First-principles data

Calculations on vacancy-ordered double perovskite cesium hexabromotellurate(IV) with HSEsol yield a volume of 35.9 Å^3/atom. As measured, it has a volume of 35.71 Å³/atom (diffraction).
Calculations on Sr4LiAsSe3 in P3m1, No. 156 with DFT (r2SCAN) yield a volume of 28.6 Å^3/atom.